{"compound": "ScNb2Si2", "space_group": "P4/mbm, No. 127", "system": "(100) face, 13.7 Å film", "method": "r²SCAN+D3(BJ)-ATM", "work function Φ [eV]": 3.86}
{"compound": "Li2ThTl2S4", "space_group": "C2/m, No. 12", "system": "Sb_S (next to 1 Li), 1 in 16", "method": "hybrid DFT (HSE06)", "remark": "doubtful: it includes the strain energy of another functional's geometry", "substitutional energy [eV]": 3.22}
{"compound": "Pb2SeTe", "space_group": "Pmn21", "system": "(100) surface, 11.4 Å film", "method": "HISS", "calculated direct gap E_g,dir [eV]": 1.369, "measured": "bulk PbSe0.5Te0.5 (alloy, Fm-3m): band gap 0.3 eV (300 K, optical gap)"}
{"compound": "Rb5Cl4I", "space_group": "C2/m", "system": "(100) surface, 20.5 Å film", "method": "HSE12s", "E_vac − E_VBM [eV]": 4.94}
{"compound": "Pt3Ag3Te8", "space_group": "R-3m, No. 166", "system": "I_Te (next to 1 Ag and 3 Pt), 1 in 16", "method": "r²SCAN-L", "density of states N(E) averaged over approximately E_F ± 0.4 eV [states/eV per atom]": 0.571}
{"compound": "In3Ga3N4As2", "space_group": "P3m1, No. 156", "system": "Sn_Ga (site 2 of 3), 1 in 9", "method": "DFT-PBEsol", "density of states N(E) averaged over approximately E_F ± 0.4 eV [states/eV per atom]": 0.187}
{"compound": "Cd2Hg3S2Te3", "space_group": "R3m", "system": "(11-20) surface, 6.6 Å film", "method": "HISS", "calculated bandgap [eV]": 1.97}
{"compound": "TaFeB", "space_group": "P-62m", "system": "(10-10) surface, 5.1 Å film", "method": "DFT (r2SCAN)", "density of states N(E) averaged over approximately E_F ± 0.2 eV [states/eV per atom]": 0.508, "spin polarisation of the electronic states near the Fermi level [%]": -0.95, "largest single-site spin moment (m_max) [Bohr magnetons]": 2.525}